Within GGA-PBEsol, B₆Sb (space group R3̄m, rhombohedral) is found to have a lowest optical phonon frequency at Γ (imaginary shown as negative) of 157.6 cm⁻¹, a mean high-frequency relative permittivity of 8.554, an orientationally averaged refractive index in the long-wavelength limit of 2.925 and a birefringence (n_e − n_o) of 0.102.

ScRh₄In₃ (space group R3̄m, rhombohedral) was studied in HSEsol (remark: doubtful: the average over energy may be far from the value at the Fermi level itself, and can even change the other way), where its electronic DOS in a window of about ±0.2 eV centered on the Fermi energy equals 0.273 states/eV per atom.

TaPt₇ (space group C2/m, monoclinic) was studied in GFN1-xTB (tight binding) (remark: without LO-TO splitting), where its highest phonon wavenumber at q = 0 (without LO–TO splitting) equals 164 cm⁻¹.

Within GGA-PBEsol, Fe₃Pt₂ (space group P6₃/mmc, hexagonal) is found to have a mass per unit volume of 11.69 g/cm³, an average distance from each atom to its closest neighbor of 2.489 Å, a cell length a of 3.816 Å, a lattice parameter c of 12.56 Å and an avg. 1NN shell distance (Fe site) of 2.548 Å.

Within TM, AgF2 (space group Cmce) (+1% biaxial strain in the (010) plane) is found to have an electronic DOS in a window of about ±0.2 eV centered on the Fermi energy of 0.550 states/eV per atom.

Within HSE, Nb₆FeBi₂ (space group P6̄2m, hexagonal) (biaxial ε_∥ = -3%, (112̄0) plane) is found to have an electronic DOS in a window of about ±0.2 eV centered on the Fermi energy of 0.539 states/eV per atom.

Sn₂Ge₂SeTe₃ (space group Pm, monoclinic) (uniaxial [010] strain of +1.6%) was studied in r²SCAN+rVV10, where its atomic volume equals 29.2 Å³ per atom.

Within HSE12s, C2N2S3 (space group Pnma) (at 6 GPa) (remark: doubtful) is found to have a m_e* of 0.71 m0.

Within r²SCAN, Mg₂SnZnO₄ (space group P2/m, monoclinic) (external pressure of 8 GPa) is found to have an atomic volume of 10.8 Å³ per atom.

Within r²SCAN+SOC, Y₄Ag₄Se₃STe₄ (space group Pm, monoclinic) is found to have a hole effective mass (harmonic mean over directions) of 0.441 m0.

Within PBEsol+D3(BJ), InGa₄P₄Sb (space group Imm2, orthorhombic) (biaxial ε_∥ = +2%, (001) plane) (remark: doubtful: the gap is so narrow that the bands may be crossed or inverted) is found to have a calculated lowest direct band-gap energy E_dir of 0.125 eV.

PtPd2Zn6 (space group C2/m) (-1.5% biaxial strain in the (001) plane) was studied in HSE, where its calculated band gap equals 0.00 eV.

Ti (titanium) (space group Fd3̄m, cubic) was studied in AM05, where its calculated band gap equals 0.00 eV. In the lab, Ti (P63/mmc) shows a band gap of 0 eV (a metal, no gap).

Nb₆C₅N (space group P3̄1m, trigonal) was studied in GGA-PBEsol, where its electronic DOS in a window of about ±0.4 eV centered on the Fermi energy equals 0.426 states/eV per atom.

Within r²SCAN, Nb3Mo2Cu2 (space group R3m) (at 1.5 GPa) (remark: doubtful: the average over energy may be far from the value at the Fermi level itself, and can even change the other way) is found to have an electronic DOS in a window of about ±0.2 eV centered on the Fermi energy of 1.034 states/eV per atom.

Y₂Si₂S₇ (space group C2/m, monoclinic) was studied in MACE-MPA-0 (machine-learned potential) (remark: without LO-TO splitting), where its highest phonon wavenumber at q = 0 (without LO–TO splitting) equals 452 cm⁻¹.

Within optPBE-vdW, SrPbCl₆ (space group R3̄, rhombohedral) is found to have an atomic volume of 30.2 Å³ per atom.

Within PET-OMat-S (machine-learned potential), WNb₃S₄Se₂Te₂ (space group P3m1, trigonal) (remark: doubtful: it includes the strain energy of another functional's geometry) is found to have an E_form of -0.71 eV/atom.

Hf2CrIr (space group P4/mmm) was studied in GGA-PBEsol, where its atomic volume equals 16.5 Å³ per atom.

Kr (space group Im-3m) (at 2 GPa) was studied in HSE06+D3, where its calculated lowest direct band-gap energy E_dir equals 8.834 eV. In experiments on Kr (solid, Fm-3m) at ambient pressure, the band gap is 11.7 eV (20 K, optical absorption).

antiperovskite Sc3InN (space group Pm-3m) (+0.5% uniaxial strain along [001]) was studied in GGA-PBEsol, where its R(589 nm) equals 52.09 %, its refractive index n (λ = 589 nm) equals 4.184, its imaginary refractive index (589 nm) equals 2.839, its refractive index n (λ = 193 nm) equals 1.164 and its imaginary refractive index (193 nm) equals 1.986.

Lu₂AlNbO₇ (space group Cm, monoclinic) (biaxial ε_∥ = +0.8%, (001) plane) was studied in vdW-DF-cx (remark: doubtful), where its m_e* equals 2.56 m0.

Heusler VFe₂Al (biaxial ε_∥ = -1%, (001) plane) was studied in AM05, where its electronic DOS in a window of about ±0.2 eV centered on the Fermi energy equals 0.118 states/eV per atom.

Within MS1, Mo₃Ag₄Cu (space group P2/m, monoclinic) is found to have an electronic DOS in a window of about ±0.2 eV centered on the Fermi energy of 0.747 states/eV per atom.

Cr₂PdTe₆ (space group P3̄1m, trigonal) was studied in r²SCAN+rVV10, where its E_form equals -0.34 eV/atom.

AgZn₅ (space group P4/mmm, tetragonal) was studied in SOGGA, where its calculated band gap equals 0.00 eV.

Within GGA-PBEsol, Ni₃Mn₃Ga₂ (space group Pmmm, orthorhombic) (remark: not the ground state) is found to have a magnetic moment of 1.19 μ_B/atom.

Within SG4, V₉MoW (space group Cm, monoclinic) (external pressure of 3 GPa) is found to have an atomic volume of 13.3 Å³ per atom.

Within revTPSS, CuCdAlO₃ (space group Cm, monoclinic) is found to have an electronic DOS in a window of about ±0.2 eV centered on the Fermi energy of 0.288 states/eV per atom.

Within rev-vdW-DF2, Bi₂Sb₄SeTe₈ (space group Cm, monoclinic) (biaxial ε_∥ = +2.4%, (001) plane) is found to have an atomic volume of 33.5 Å³ per atom.

Na2AgP (space group Cmcm) was studied in PET-OMAD-S (machine-learned potential), where its atomic volume equals 21.2 Å³ per atom.

AgTaF₆ (silver hexafluorotantalate) (space group P4₂/mcm, tetragonal) was studied in SG4, where its E_form equals -2.60 eV/atom.